DFT results

* ordered CdSe0.75S0.25 (Pmn2_1, orthorhombic): r2SCAN+rVV10 average volume per atom 28 Å^3/atom
* Y4C2F (R-3m): HSE06 average volume per atom 19 Å^3/atom
* La2Al17 intermetallic (R-3m, rhombohedral): r2SCAN average volume per atom 18 Å^3/atom
* palladium telluride Pd2Te (Pnma, orthorhombic): r2SCAN+rVV10 average volume per atom 19 Å^3/atom
* C15 HfNi2 (Fd-3m): r2SCAN average volume per atom 13 Å^3/atom [experiment: volume = 13.72 Å³/atom (diffraction)]
* calcium cadmium selenide Ca2CdSe3 (Cc, monoclinic): r2SCAN+rVV10 average volume per atom 33 Å^3/atom
* Cr3GaC2 (P63/mmc): PBEsol average volume per atom 10 Å^3/atom
* BaCaMgP2 (Cmc21): r2SCAN+rVV10 average volume per atom 26 Å^3/atom